Calculated properties

compound; space group; method; result; experiment
KLaTiO4; P4/nmm; hybrid DFT (HSE06); calculated band gap 4.1 eV; band gap = 4.09 eV (powder)
NaMnTaO4; P4122; DFT (r2SCAN); total magnetic moment per atom 0.0 μB/atom; -